Computed values

r2SCAN+D3(BJ) predicts that CdI2-type HfSe₂ (-1.2% equibiaxial strain in (0001)) (remark: doubtful) has a κ_ph ∥ c at room temperature of 1.880 W/mK.
r2SCAN gives anatase TiO₂ (remark: doubtful: two programs disagree under PBEsol) a κ_ph ∥ c at room temperature of 7.018 W/mK. In experiments on TiO2 (I41/amd), the thermal conductivity is 4.3 W/(m K) (film, 345 nm, along c, 295 K, time-domain thermoreflectance).
PBEsol predicts that AlBN₂ in P-4m2, tetragonal (remark: doubtful: two programs disagree under PBEsol) has a κ_ph ∥ c at room temperature of 105.7 W/mK.
r2SCAN predicts that AlB₂N₂P in I-4m2, tetragonal (remark: doubtful) has a κ_ph ∥ c at room temperature of 27.66 W/mK.
PBEsol predicts that Ga₂AlAs₃ in I-4m2, tetragonal (remark: doubtful: two programs disagree under PBEsol) has a κ_ph ∥ c at room temperature of 25.55 W/mK.
PBEsol predicts that InGaAl₄As₆ in P3m1, trigonal (remark: doubtful) has a κ_ph ∥ c at room temperature of 10.22 W/mK.
r2SCAN predicts that GeSi2 in P-3m1 (+3% biaxial strain in the (0001) plane) (remark: doubtful: two programs disagree under PBEsol) has a κ_ph ∥ c at room temperature of 51.17 W/mK.
PBEsol gives CdGa₄As₄S in R3m, rhombohedral (remark: doubtful) a κ_ph ∥ c at room temperature of 9.378 W/mK.
r2SCAN predicts that HfGe₂Si₃N₈ in R-3m, rhombohedral (remark: doubtful: two programs disagree under PBEsol) has a κ_ph ∥ c at room temperature of 14.92 W/mK and an average κ_L at room temperature (isotopically pure) of 13.17 W/mK.
PBEsol gives BeAu2SiTe4 in I-4 (remark: doubtful: two programs disagree under PBEsol) a κ_ph ∥ c at room temperature of 0.743 W/mK.
PBEsol predicts that ScCu3Ga2O6 in P-3m1 (remark: doubtful: two programs disagree under PBEsol) has a κ_ph ∥ c at room temperature of 18.23 W/mK.
r2SCAN gives Sc₂InYN₄ in R3m, rhombohedral (remark: doubtful) a κ_ph ∥ c at room temperature of 5.786 W/mK.